First-principles data

Within r2SCAN, ordered Ba0.2Sr0.8O (space group C2/m, no. 12) is found to have an enthalpy of formation of -2.92 eV per atom. HfTaN (space group P3m1, no. 156) (spin-orbit: if heavy) was studied in the bands' velocities (r2SCAN, with PBEsol's spin-orbit correction), where its r²SCAN intraband plasma frequency with spin-orbit coupling correction, if any equals 3.35 eV. the CaSnTeO6(0001) surface (space group P312, no. 149) was studied in r2SCAN (remark: may be polar), where its surface energy per unit area equals 2.11 J/m^2. antiperovskite Ca3BiN was studied in phonons at Γ and the response to a field (r2SCAN), where its static dielectric constant ε_s (AMSET input) equals 24.1 and its ħω_po equals 35 meV. chalcopyrite BeSnAs2 was studied in the study of doping limits (r2SCAN, against HSE06's band edges), where its p-type dopability limit above the valence band edge equals -0.37 eV and its upper limit of the Fermi level under n-type doping, measured down from the CBM equals 0.09 eV. Sc3Rh2Ga9 (space group Immm, no. 71) was studied in a learned potential, quasi-harmonic to first order, on a structure that the potential relaxed and DFT didn't, where its average linear thermal expansion coefficient at 300 K (machine-learning potential) equals 12.4 ppm/°C, its mean linear thermal expansion coefficient from 300 to 1000 K predicted by a machine-learning potential equals 12.9 ppm/°C, its mean Grüneisen constant at 300 K using a machine-learned force field equals 1.71, its α_V K_T (300 K, ML potential) equals 4.08 MPa/K, its α_a(300 K) from a machine-learned interatomic potential equals 13.0 ppm/°C and its α_b (300 K, MLIP) equals 10.5 ppm/°C. BaCa2RhO5 (space group Immm, no. 71) was studied in r2SCAN, where its enthalpy of formation equals -2.45 eV per atom. Li2BaTe2 (space group I4/mmm, no. 139) was studied in r2SCAN+rVV10, where its net magnetization equals 0.00 Bohr magnetons per atom. Fe7Ga (space group I4/mmm, no. 139) was studied in r2SCAN+rVV10, where its crystal density equals 8.14 g/cc, its E_compound − E_competing phases equals 3 meV atom⁻¹, its crystal binding energy relative to isolated atoms equals 4.76 eV per atom and its density of states at the Fermi level equals 0.49 per eV per atom. Within G0W0 with the Wannier-Mott model (from r2SCAN), ordered Mg0.25Hg0.75S (space group P-43m, no. 215) (remark: with the binding by the Wannier-Mott model) is found to have a computed G0W0+BSE optical gap of 1.42 eV and an energy of the lowest-lying direct excitonic state at the G₀W₀+BSE level of 1.42 eV. V2WO8 (space group Cm, no. 8) was studied in HSE06 with independent particles, at long wavelengths, where its long-wavelength birefringence in the independent-particle approximation with HSE06 bands equals 0.110 and its static refractive index (HSE06, independent-particle approximation) equals 2.20. Within r2SCAN, the Ba3ZnO4(0001) surface (space group R-3c, no. 167) is found to have an ionisation energy of 3.24 eV. Within Meep, on r2SCAN+U with the gap of HSE06, BaFe2O4 (space group Cmc21) is found to have a wire-grid polarizer extinction ratio at 248 nm of 17.6 dB and a wire-grid polarizer transmittance at 248 nm of 54 %. NdFe4Co (space group P-6m2, no. 187) was studied in r2SCAN, where its enthalpy of formation equals 0.02 eV per atom. CaFe3Al9 (space group C2/m, no. 12) was studied in r2SCAN, where its crystal density equals 3.77 g/cc, its E_compound − E_competing phases equals 1 meV atom⁻¹, its crystal binding energy relative to isolated atoms equals 3.99 eV per atom and its density of states at the Fermi level equals 0.34 per eV per atom. K2Ba2Pt (space group R-3m, no. 166) was studied in r2SCAN, where its enthalpy of formation equals -0.43 eV per atom. Within r2SCAN, KAuSn (space group Pnma) is found to have a crystal density of 7.34 g/cc, an E_compound − E_competing phases of 29 meV atom⁻¹, a crystal binding energy relative to isolated atoms of 2.84 eV per atom and a density of states at the Fermi level of 0.27 per eV per atom. Within r2SCAN+rVV10, Ba3(BO3)P (space group P6_3/mmc, no. 194) is found to have a V/N of 22.0 Å3/atom. As measured, it has a volume of 22.13 Å³/atom (diffraction). Within r2SCAN, Mg2ZrIn4 (space group I4/mmm, no. 139) is found to have a net magnetization of 0.00 Bohr magnetons per atom. Lu4As2O9 (space group P1, no. 1) was studied in r2SCANh, where its computed smallest direct band-gap energy E_g,dir equals 4.06 eV, its computed E_gap with SO coupling equals 3.76 eV, its crystal density equals 6.92 g/cc and its E_compound − E_competing phases equals 189 meV atom⁻¹. Within G0W0 from PBEsol, WSi (space group P4/nmm) (start: PBEsol) is found to have an electron lifetime at 2 eV (G0W0 on PBEsol) of 13.1 fs, a hot-electron inelastic scattering length at 2 eV by G0W0 starting from PBEsol of 6.4 nm, a PBEsol+G0W0 quasiparticle lifetime of holes 2 eV below the Fermi level of 15.0 fs, a hole inelastic mean free path at 2 eV (G0W0 on top of PBEsol) of 5.2 nm and a hot-electron inelastic scattering length at 5 eV by G0W0 starting from PBEsol of 2.1 nm. Within r2SCAN+U, MgNi9O10 (space group P-1, no. 2) is found to have a shear modulus G of 111 GPa and an E of 282 GPa. Lu2UO6 (space group Immm, no. 71) was studied in r2SCAN, where its net magnetization equals 0.00 Bohr magnetons per atom. Cr3Si-type Mo3Sn was studied in r2SCAN, where its enthalpy of formation equals 0.06 eV per atom.